With DFT-PBEsol, we obtain for Cu4MgGa in P-6m2 (at 10 GPa) a volume per atom of 12 Å³ per atom.

With revPBE, we obtain for tetragonal Ba2YNbO6 in P4/mmm, no. 123 (P4/mmm ordering, 67% unlike pairs) a volume per atom of 16 Å³ per atom. In experiments on Ba2YNbO6 (Fm-3m), the volume is 14.99 Å³/atom (diffraction).

With PET-OMAD-S+D3(BJ) (machine-learned potential), we obtain for ZnAl2O4 spinel in Fd-3m, no. 227 ((001) in-plane biaxial strain of -1.6%) a volume per atom of 9 Å³ per atom. In experiments on unstrained ZnAl2O4 (Fd-3m), the volume is 9.44 Å³/atom (diffraction).

Calculations on rhombohedral ScBN2 in R3m, no. 160 with DFT (LDA) yield a volume per atom of 10 Å³ per atom.

With DFT-PBEsol, we obtain for tetragonal BaCo2P2 in I4/mmm, no. 139 a volume per atom of 17 Å³ per atom.

Calculations on hexagonal Eu5CuPb3 in P6_3/mcm, no. 193 with PBE+U yield a volume per atom of 34 Å³ per atom.

Calculations on monoclinic Pt5RuGe2Si in Pm, no. 6 ((100) in-plane biaxial strain of -2%) with PET-OMat-S (machine-learned potential) yield a volume per atom of 15 Å³ per atom.

With PET-OMat-S (machine-learned potential), we obtain for B2 NiTi in Pm-3m, no. 221 a volume per atom of 14 Å³ per atom. Experiment gives NiTi (P21/m) a volume of 13.69 Å³/atom (diffraction).

Calculations on ZrPdGe2Si2 in C2 with r²SCAN+rVV10 yield a volume per atom of 16 Å³ per atom.

With PET-OMat-S (machine-learned potential), we obtain for Fe4PtNi3 in P4/mmm a volume per atom of 12 Å³ per atom.

With DFT-r2SCAN, we obtain for tetragonal AlTaO4 in P-4m2, no. 115 a volume per atom of 10 Å³ per atom. Experimentally, AlTaO4 (C2/m) has a volume of 11.73 Å³/atom (diffraction).

With MACE-MPA-0 (machine-learned potential), we obtain for tetragonal KBiRu2O6 in P4/mmm, no. 123 a volume per atom of 13 Å³ per atom.

Calculations on orthorhombic Hf4Zr3Sn in Pmm2, no. 25 (-1% uniaxial deformation along [010]) with DFT-PBE yield a volume per atom of 23 Å³ per atom.

With MACE-MPA-0 (machine-learned potential), we obtain for GeSnN2 in R-3m a volume per atom of 13 Å³ per atom.

With PET-OMat-S (machine-learned potential), we obtain for α-ZnAl2S4 (+1.6% uniaxial deformation along [110]) a volume per atom of 18 Å³ per atom. Experimentally, unstrained ZnAl2S4 (Fd-3m) has a volume of 17.88 Å³/atom (diffraction).

With DFT-r2SCAN, we obtain for monoclinic Cs3La3Si2Cl4 in Cc, no. 9 a volume per atom of 38 Å³ per atom.

Calculations on Pb2ZrTiO6 in P4/mmm with MACE-MPA-0 (machine-learned potential) yield a volume per atom of 14 Å³ per atom.

Calculations on trigonal Al3P2As in P3m1, no. 156 (+1.5% uniaxial deformation along [1-100]) with DFT-PBE yield a volume per atom of 22 Å³ per atom.

With WC, we obtain for HgBeS2 in P63mc a volume per atom of 19 Å³ per atom.

Calculations on rhombohedral ScSbSeTe2 in R3m, no. 160 with vdW-DF-C09 yield a volume per atom of 28 Å³ per atom.

With DFT-PBE, we obtain for tetragonal Li2SrTa2O7 in I4/mmm, no. 139 a volume per atom of 12 Å³ per atom. When Li2SrTa2O7 (I4/mmm) is measured, the volume is 11.83 Å³/atom (diffraction).

Calculations on orthorhombic Cs4GaVAs4 in I222, no. 23 ((010) in-plane biaxial strain of -2.4%) with PET-OMat-S (machine-learned potential) yield a volume per atom of 37 Å³ per atom.

With DFT-PBEsol, we obtain for Cs2NaSbCl6 double perovskite in Fm-3m a volume per atom of 31 Å³ per atom.

With PET-OMat-S (machine-learned potential), we obtain for trigonal Hg3S2Se in P31m, no. 157 a volume per atom of 28 Å³ per atom.